HSE06+D3(BJ) predicts that ordered In0.75Ga0.25Te0.5Se0.5 in Cm has a theoretical electronic band gap of 0.9 eV. LDA predicts that HfMnPtRh in F-43m has a theoretical electronic band gap of 0.0 eV. HSE gives CaNO2Ta in P4mm (remark: doubtful: two programs disagree under PBEsol) a theoretical electronic band gap of 3.3 eV. In the lab, CaNO2Ta (orthorhombic perovskite, Pnma) shows a band gap of 2.47 eV (powder, UV-vis diffuse reflectance). GW (G₀W₀@PBE) predicts that AlN3ScY in P3m1 has a theoretical electronic band gap of 1.0 eV. MS1 predicts that CNb2 in P-3m1 (uniaxially strained by -1.2% along [0001]) has a theoretical electronic band gap of 0.0 eV. When unstrained NbC0.5 (alloy, orthorhombic) is measured, the band gap is 0 eV (a metal, no gap). HSEsol+SOC predicts that Ge2Mg in R-3m has a theoretical electronic band gap of 0.0 eV. TASK gives SrAsH in P21/m (-1.6% biaxial strain in the (010) plane) a theoretical electronic band gap of 1.6 eV. M11 predicts that IrRbSe2 in R3m (fixed KIrSe2 cell) has a theoretical electronic band gap of 6.3 eV.